Calculated properties

| compound | symmetry | functional | result | lab value |
|---|---|---|---|---|
| IrSbTe | Pca2<sub>1</sub> | r2SCAN+rVV10 | ρ 11.06 g/cm^3; energy relative to competing phases -104 meV per atom; crystal binding energy relative to isolated atoms 4.79 eV per atom | IrSbTe (pyrite type, P213): density = 11.2 g/cm³ (298 K, ordered, X-ray density) |
| CsCuO | Cmcm | an optimally tuned hybrid (PBE-based) | tuned short-range exact-exchange admixture 27.8 %; spread of the WF selected for tuning 2.00 Å² | - |
| Ba<sub>3</sub>Sr<sub>6</sub>Pd | P-1 | r2SCAN | maximum local moment m<sub>max</sub> 0.03 μB; saturation magnetization 0.01 T | - |
| Hg<sub>2</sub>O | C2/c | r2SCAN+rVV10 | bulk modulus 51 GPa | - |
| BaFe<sub>2</sub>P<sub>2</sub> | I4/mmm | r2SCAN | mean atomic volume 19 Å3/atom | volume = 18.35 Å³/atom (diffraction) |
| bracewellite (CrO(OH)) | - | r2SCAN+rVV10 | ρ 4.41 g/cm^3; energy relative to competing phases -10 meV per atom; crystal binding energy relative to isolated atoms 4.92 eV per atom | density = 4.47 g/cm³ (bracewellite, single crystal) |
| 2H-BaMnO<sub>3</sub> | P6<sub>3</sub>/mmc | PBE | ρ 5.78 g/cm^3; energy relative to competing phases -36 meV per atom; crystal binding energy relative to isolated atoms 5.34 eV per atom | BaMnO3 (β, hexagonal, P63/mmc): density = 6.07 g/cm³ (pycnometry) |
| Sr<sub>8</sub>Ca<sub>2</sub>O<sub>9</sub> | R-3m | r2SCAN | magnetic moment per atom 0.0 μB/atom | - |
| K<sub>2</sub>OsTaO<sub>6</sub> | P4/mmm | r2SCAN | ρ 7.39 g/cm^3; energy relative to competing phases 16 meV per atom; crystal binding energy relative to isolated atoms 5.67 eV per atom | - |
| FrAgAt<sub>2</sub> | I-4m2 | r2SCAN+rVV10 | E<sub>form</sub> -0.8 eV per atom | - |
| BiIrSe | Pca2<sub>1</sub> | r2SCAN | Debye sound velocity 2.75 km s⁻¹; maximum speed of sound in any direction 4.56 km s⁻¹; lowest elastic wave velocity along any direction 2.30 km s⁻¹; acoustic impedance Z (polycrystal) 53.8 MRayl; κ<sub>min</sub> (Cahill, 300 K) 0.63 W/mK | - |
| Ta<sub>3</sub>Ni<sub>3</sub>BP<sub>2</sub> | P-6 | r2SCAN | magnetic moment per atom 0.0 μB/atom | - |